Computed values

We ran DFT-r2SCAN on CsFeIrO6 (cesium iron iridium oxide) (space group P312) and found that its mean field temperature is 536 K and its Curie Weiss temperature is 536 K.

We ran r2SCAN+U+rVV10 on Na6VI8 (sodium vanadium iodide) (space group Fm-3m) and found that its mean field temperature is 0.67 K, its Curie Weiss temperature is -2.0 K and its magnon bandwidth is 0.23 meV.

We ran r2SCAN+U+rVV10 on CsKNiI4 (cesium potassium nickel iodide) (space group P21/m) and found that its mean field temperature is 27 K, its Curie Weiss temperature is -26 K, its magnon bandwidth is 6.9 meV and its fastest magnon speed is 7.8 km/s.

When Ca2RhO4 (calcium rhodium oxide) (space group Pbam) is calculated with DFT-r2SCAN, the mean field temperature is 255 K and the Curie Weiss temperature is 253 K.

When low-temperature 2H-BaMnO3 is calculated with DFT-r2SCAN, the mean field temperature is 554 K and the Curie Weiss temperature is -519 K.

When CaTiF5 (calcium titanium fluoride) (space group C2/c) is calculated with r2SCAN+U, the mean field temperature is 7.8 K, the Curie Weiss temperature is 7.8 K and the magnon bandwidth is 8.1 meV.

We ran DFT-r2SCAN on BaFe2S3 (space group Pm) and found that its mean field temperature is 1330 K, its Curie Weiss temperature is -14 K, its magnon bandwidth is 306 meV and its fastest magnon speed is 44 km/s. When BaFe2S3 (Cmcm) is measured, the highest magnon energy is 210.7 meV (at 5 K, by inelastic neutron scattering, on a powder).

When Fr3Mn2Br8 (francium manganese bromide) (space group R-3m) is calculated with DFT-r2SCAN, the mean field temperature is 162 K and the Curie Weiss temperature is 161 K.